compound; symmetry; theory; cell volume per atom [Å3/atom]; expt.
ordered Cs0.5Li0.5ZrS2; R-3m, No. 166; DFT-PBE; 21; -
Rh2B; I4/mcm, No. 140; DFT-PBE; 11; -
BaCaF4; R-3m; DFT-r2SCAN; 17; -
cubic CsHgCl3; -; HSE06+D3; 29; volume 32.20 Å³/atom (diffraction)
SmMgPd; P-62m, No. 189; DFT-r2SCAN; 22; -
half-Heusler HfPdSn; -; r2SCAN+rVV10; 21; volume 20.83 Å³/atom (diffraction)
YAlO3; Cmcm, No. 63; DFT-r2SCAN; 10; YAlO3 (P63/mmc): volume 12.34 Å³/atom (diffraction)
Ga4Si; F-43m, No. 216; r2SCAN+rVV10; 37; -
Mg2PN3; Cmc21; DFT-r2SCAN; 11; volume 10.87 Å³/atom (diffraction)
BiSbTe3; R3m; r2SCAN+rVV10; 34; -
ordered Ga0.9375Al0.0625O2H; P2, No. 3; DFT-r2SCAN; 8; -
CaYCuI6; P312; r2SCAN+rVV10; 37; -